Calculated properties

[DFT-r2SCAN] Zr2AuAl2 (space group P4/mbm): elastic constant (C11) = 225 GPa, elastic constant (C12) = 95.7 GPa, elastic constant (C13) = 77.0 GPa, elastic constant (C33) = 197 GPa, elastic constant (C44) = 109 GPa, elastic constant (C66) = 87.8 GPa
[DFT-r2SCAN] AgZnGa₂ (space group Pmna): resistivity times mean free path along worst axis = 11.2 ×10⁻¹⁶ Ω m²
[DFT-r2SCAN] Y4SnGeN2 (space group P-6m2): field gradient Vzz (N) = 0.12 ×10²¹ V/m², field gradient's asymmetry (N) = 0.00, quadrupole coupling size (N) = 0.059 MHz, highest NQR line (N) = 0.044 MHz
[r²SCAN+U] ferrobustamite (CaFeSi₂O₆): volume = 12.1 Å³/atom [expt.: CaFeSi2O6 (C2/c): volume = 11.27 Å³/atom (298 K, diffraction)]
[DFT-r2SCAN] Fe₃Ni (space group I4/mmm): states at the Fermi level = 0.51 per eV per atom
[DFT-r2SCAN] MnAu₃Zn₅ (space group P6₃/mcm): sizes of spin moments (with spin-orbit coupling, Mn) = 4.06 μB
[DFT-r2SCAN] Sc₄Rh₅Ga (space group P4/mmm): bulk modulus = 160 GPa
[DFT-r2SCAN] Mg₄HgS₅ (space group R3m): elastic constant (C11) = 91.5 GPa, elastic constant (C12) = 46.4 GPa, elastic constant (C13) = 40.0 GPa, elastic constant (C33) = 98.5 GPa, elastic constant (C44) = 16.8 GPa, elastic constant (C14) = -8.7 GPa
[r²SCAN+rVV10] AuScSnSe₃ (space group Pnma): volume = 24.6 Å³/atom
[DFT-r2SCAN] Ba₃CaTe₂O₉ (space group P3̄m1): field gradient Vzz (Ca) = 0.22 ×10²¹ V/m², field gradient's asymmetry (Ca) = 0.00, quadrupole coupling size (Ca) = 0.219 MHz, highest NQR line (Ca) = 0.047 MHz, field gradient Vzz (Te) = -14.4 ×10²¹ V/m², field gradient's asymmetry (Te) = 0.00
[DFT-r2SCAN] Ti4GaC3 (space group P63/mmc): elastic constant (C11) = 414 GPa, elastic constant (C12) = 91.3 GPa, elastic constant (C13) = 83.7 GPa, elastic constant (C33) = 344 GPa, elastic constant (C44) = 140 GPa
[DFT-r2SCAN] Mg₁₄HfBi (space group P6̄m2): absorption of a small sphere in water (400 to 700 nm) = 10 μm²/μm³, absorption of a small sphere in water (700 to 1350 nm) = 2.8 μm²/μm³
[DFT-r2SCAN] Ca3In2Ga2 (space group C2/m): unscreened plasma energy of free electrons = 3.37 eV, least unscreened plasma energy over polarisations = 1.75 eV, lowest plasmon = 11.46 eV, plasmonic quality −ε1/ε2 at 633 nm = 0.13, sunlight absorbed by an opaque piece = 44 %, daylight through a 10 nm film = 27 %
[DFT-r2SCAN] Cr₅Fe₃ (space group Cmmm): magnetic moment = 0.00 μB/atom
[r²SCAN+rVV10] CsMgCl₃ (space group P6₃/mmc): field gradient Vzz (Cs) = 3.53 ×10²¹ V/m², field gradient's asymmetry (Cs) = 0.00, quadrupole coupling size (Cs) = 0.293 MHz, highest NQR line (Cs) = 0.063 MHz, field gradient Vzz (Mg) = -0.23 ×10²¹ V/m², field gradient's asymmetry (Mg) = 0.00
[DFT-r2SCAN] NdCo₉Ga₄ (space group I4/mcm): nearest neighbours (Co–Co) = 2.34 Å, nearest neighbours (Co–Ga) = 2.41 Å, nearest neighbours (Nd–Ga) = 3.27 Å
[DFT-r2SCAN] HfFeAl (space group P6̄2m): calculated band gap = 0.00 eV
[r²SCAN+U] Ti₄VO₈ (space group P1): shear modulus = 74.5 GPa, Young's modulus = 183 GPa, Poisson ratio = 0.23, density = 4.12 g/cm³, hydrostatic bulk modulus = 104 GPa, universal anisotropy index = 0.66
[DFT-r2SCAN] Pt₅Sn (space group C2/m): interband ε2 (3 eV) = 13, interband ε2 (5 eV) = 7.1
[DFT-r2SCAN] Zr₃In (space group I4/mmm): wavelength (dip in reflectance) = 450 nm, reflectance (dip in reflectance) = 50 %
[r²SCAN+rVV10] Cs2RbLaCl6 (space group C2/m): hole mass (normal to the ab plane) = 5.5 m_e, hole mass (along b) = 7.2 m_e, hole mass (along a) = 7.9 m_e
[DFT-r2SCAN] Sr6HfO8 (space group Fm-3m): electron density of states mass = 0.51 m_e, effective density of conduction states at 300 K = 9.1e+18 per cm³, distance to the next conduction band = 0.23 eV, hole mass = 2.6 m_e, hole density of states mass = 12 m_e, effective density of valence states at 300 K = 1e+21 per cm³
[DFT-r2SCAN] Ca₂Cu₂ZrS₅ (space group C2/m): mean Bader charge (Ca) = 1.54 e, mean Bader charge (Cu) = 0.47 e, mean Bader charge (Zr) = 2.15 e, mean Bader charge (S) = -1.23 e
[DFT-r2SCAN] Ba₂CuScO₄ (space group P4/mmm): electrons per atom (filled shells, O 2p) = 5.2, band centre from the valence band top (filled shells, O 2p) = -2.35 eV
[DFT-r2SCAN] Tl₂Ba(CO₃)₂ (space group R3̄m): volume = 17.2 Å³/atom
[DFT-r2SCAN] Ru3Ir5 (space group Pmm2): electrons per atom (filled shells, Ru 4d) = 7.1, band centre from the Fermi level (filled shells, Ru 4d) = -3.51 eV, electrons per atom (filled shells, Ir 5d) = 7.8, band centre from the Fermi level (filled shells, Ir 5d) = -4.15 eV
[r²SCAN shifted to the HSE06 gap] FrEuO2 (space group P63/mmc): refractive index at long wavelengths = 1.95, electronic permittivity = 3.82, refractive index at 589 nm = 2.00, birefringence at long wavelengths = 0.107, birefringence at 589 nm = 0.128, Abbe number = 23
[DFT-r2SCAN] Pb₂ZrTiO₆ (space group P4mm): elastic constant (C11) = 252 GPa, elastic constant (C12) = 74.5 GPa, elastic constant (C13) = 82.5 GPa, elastic constant (C33) = 98.3 GPa, elastic constant (C44) = 34.6 GPa, elastic constant (C66) = 73.9 GPa
[r²SCAN+rVV10] AuIn₂Te₄ (space group P3m1): unscreened plasma energy of free electrons = 1.82 eV, least unscreened plasma energy over polarisations = 0.62 eV, lowest plasmon = 14.09 eV, sunlight absorbed by an opaque piece = 64 %, daylight through a 10 nm film = 44 %, width of hyperbolic range = 0.00 eV
[DFT-r2SCAN] Ta₃VS₆ (space group P6₃22): field gradient Vzz (V) = 1.56 ×10²¹ V/m², field gradient's asymmetry (V) = 0.09, quadrupole coupling size (V) = 1.96 MHz, highest NQR line (V) = 0.420 MHz, field gradient Vzz (S) = 2.42 ×10²¹ V/m², field gradient's asymmetry (S) = 0.10
[DFT-r2SCAN] SrHgPb (space group P6₃mc): resistivity times mean free path along worst axis = 98.9 ×10⁻¹⁶ Ω m²
[DFT-r2SCAN] GdCoGa₂ (space group Cmmm): elastic constant (C44) = 41.3 GPa, elastic constant (C55) = 42.5 GPa, elastic constant (C66) = 60.9 GPa